DFT results

Task: estimate the DFT (PBEsol) result for BaNi2As2 [C2/m] (+0.8% biaxial strain in the (001) plane).
Answer: unit-cell edge length a 12.11 Å, length of lattice vector b 4.144 Å, lattice parameter c 4.125 Å, density ρ 6.890 g cm⁻³, average nearest-neighbor distance ⟨dNN⟩ 2.524 Å and shortest Ni–neighbor distance in the first coordination shell 2.316 Å

Q: What does PBEsol+D3(BJ) give for Mg2InAl3O8 [Cm] (biaxially strained by -2.4% in the (100) plane)?
A: The me* is 0.35 m₀.

Task: estimate the GFN1-xTB (tight binding) result for HfSi3C2Ge2 [P3m1].
Answer: volume per atom 16.6 Å^3/atom

Q: What does r2SCAN meta-GGA give for Ag [Fm-3m]?
A: The density of states within about 0.2 eV of the Fermi energy is 0.258 states/eV per atom and the mean carrier speed at the Fermi energy is 14.69 10⁵ m/s.

Task: estimate the PW91 result for ZnSnO3 [C2/m] (-3% uniaxial strain along [001]).
Answer: theoretical minimum direct band gap 0.446 eV
In experiments on unstrained ZnSnO3 (R-3), the band gap is 3.7 eV (powder, optical absorption).

Task: estimate the DFT-LDA result for CuSnAl2S5 [P3m1] (under 8 GPa pressure).
Answer: volume per atom 16.0 Å^3/atom

Q: What does DFT-LDA give for KYSTe [R3m]?
A: The theoretical bandgap energy is 1.17 eV.

Q: What does PET-MAD-S 1.6+D3(BJ) (machine-learned potential) give for cubic Ba2BiTaO6 [Fm-3m]?
A: The lowest zone-center optical phonon frequency (negative if imaginary) is -143.3 1/cm.

Q: What does DFT (PBE) give for titanium monoaluminide (TiAl) [R-3m]?
A: The formation energy per atom is -0.20 eV per atom.
Measurements on TiAl (P4/mmm) find a formation enthalpy of -0.4156 eV/atom.

Q: What does EAM (force field) give for Fe3CoPt3 [Cm]?
A: The B0 is 156 GPa.

Q: What does r²SCAN+D3(BJ) give for ε-Cu3Sn [Pmmn] (remark: doubtful: it includes the strain energy of another functional's geometry)?
A: The formation energy per atom is 0.01 eV per atom.
As measured, it has a formation enthalpy of -32.8 kJ/mol, or -0.085 eV/atom (orthorhombic Cu3Ti type).

Q: What does DFT (PBEsol) give for Co11Pd3 [P3m1]?
A: The density of states within about 0.4 eV of the Fermi energy is 0.907 states/eV per atom, the spin polarisation near the Fermi level is -61.73 % and the largest atomic spin magnetic moment is 1.846 μ_B.

Q: What does DFT (PBEsol) give for Ti4C3 [R-3m] (biaxially strained by +3% in the (10-10) plane)?
A: The volume per atom is 12.5 Å^3/atom.

Q: What does DFT (PBEsol) give for Cd3BN3 [P4/mmm]?
A: The density ρ is 7.024 g cm⁻³, the average nearest-neighbor distance ⟨dNN⟩ is 1.889 Å, the unit-cell edge length a is 3.298 Å, the lattice parameter c is 8.480 Å and the mean first-shell distance at the Cd site is 2.433 Å.

Task: estimate the SevenNet-l3i5 (machine-learned potential) result for CrTaTe4 [Cmmm] (remark: without LO-TO splitting).
Answer: top zone-centre optical mode 213 1/cm

Task: estimate the DFT-LDA result for Sc2InGaO6 [Cm] (remark: doubtful).
Answer: reciprocal of the direction-averaged inverse hole effective mass 1.349 m₀